BaEuAl₈ [Cmmm] by HSE06 -> net spin moment 0.73 μB/atom
ordered SnS₀.₅Se₀.₅ [P4/mmm], +1.6% uniaxial strain along [100], other dimensions held by SevenNet-0 (machine-learned potential) (remark: without LO-TO splitting) -> maximum zone-center phonon frequency (no LO-TO splitting) 71 cm-1
In₂Al₃B₃N₈ [Pm] by r²SCAN -> CBM effective mass 0.33 m0
TiPt3Si4 [Pm] by WC -> density of states within about 0.2 eV of the Fermi energy 0.559 states/eV per atom
FeB-type TiSi [Pnma], at 2 GPa by PBE -> length of lattice vector a 6.494 Å, b-axis lattice constant 3.634 Å, lattice constant c 4.986 Å, D_calc 4.287 g/cm^3, nearest-neighbor distance averaged over all atoms 2.477 Å, shortest bond length from Si to its first coordination sphere 2.396 Å [measured: TiSi (FeB type, Pnma) at ambient pressure: density = 4.34 g/cm³; TiSi (Pnma): a = 6.55, b = 3.64, c = 4.99 Å (published cell of synthetic TiSi, on the paper's own axes)]
ordered WGe₀.₅Si₁.₅ [Pm] by SevenNet-l3i5 (machine-learned potential) -> bulk modulus 220 GPa
CdNi2O4 [Fd-3m] by MACE-MPA-0 (machine-learned potential) -> min. optical phonon freq. at Γ (imag. as negative) -144.2 cm-1
BaSrHf2O6 [P4/mmm], +0.5% uniaxial strain along [001] by SCAN -> CBM effective mass 0.48 m0
VSnSe3S, sheet, -0.8% biaxial strain in its plane by RPBE -> density of states within about 0.2 eV of the Fermi energy 0.448 states/eV per atom, degree of spin polarisation around E_F 59.60 %, largest on-site spin moment 1.013 Bohr magnetons
Mo₃Fe₃Sn₂ [R3̄m] by LAK -> net spin moment 0.82 μB/atom
HfNbO₄ [P2₁/c] by PBE -> formation enthalpy -2.98 eV/atom
Co [Im3̄m] by LDA -> D_calc 9.619 g/cm^3, nearest-neighbor distance averaged over all atoms 2.364 Å, length of lattice vector a 2.730 Å, shortest distance between cobalt and a neighbouring atom 2.364 Å [measured: a = 2.827 Å (bcc); Co (hcp, P63/mmc): density = 8.8 g/cm³ (298 K)]